In13P11S3 (Cc)
functional: r2SCAN+rVV10
bulk modulus: 55 GPa

(0 0 1)-oriented V5B2As surface (I4/mcm)
functional: r²SCAN
surface energy: 2.43 J/m²

CaLaThB3N6 (P-1)
functional: r2SCAN+rVV10
shear modulus: 62 GPa
Young's modulus: 163 GPa

SrW5Si (I4/mmm)
functional: r²SCAN
density: 12.89 g/cm³
cohesive energy: 6.57 eV/atom
states at Fermi level: 0.504 per eV per atom

MgIn2Sb2 (R-3m)
functional: r2SCAN+rVV10
volume: 29.7 Å³ per atom

Ta2O3I4 (C2/m)
functional: r2SCAN+D4
formation energy: -1.74 eV per atom

Al3C2N (P21/m)
functional: r²SCAN
formation energy: -0.59 eV per atom

BaGe2P2 (P42mc)
functional: r²SCAN
computed band gap: 0.87 eV

BaZrN2 (P4/nmm)
functional: HSE06
computed least direct gap: 2.07 eV
measured: smallest direct gap = 1.99 eV (298 K, diffuse reflectance)

(1 0 2)-oriented Al2Ge2O7 surface (P2/m)
functional: r²SCAN
remark: may be polar
surface energy: 1.31 J/m²

CsNaAu2 (R-3m)
functional: r2SCAN+rVV10
formation energy: -0.25 eV per atom

Y2NbS5 (P-3)
functional: r2SCAN+rVV10
largest atomic moment: 0.34 μB
magnetisation: 0.01 T
size of the spin polarisation at Fermi level: 47 %
lead of parallel spins over the best other order: -6 meV per magnetic atom

CoPtGa2Te6 (P21/m)
functional: r2SCAN+rVV10
density: 7.22 g/cm³
energy above competing phases: 37 meV/atom
cohesive energy: 3.54 eV/atom
states at Fermi level: 0.22 per eV per atom

Li5In2VS8 (P-42m)
functional: HSE06
volume: 21.6 Å³ per atom

RuVO5 (C2/c)
functional: r2SCAN+rVV10
volume: 13.8 Å³ per atom

Sc2Pt3Si2 (Pbam)
functional: r²SCAN
formation energy: -1.27 eV per atom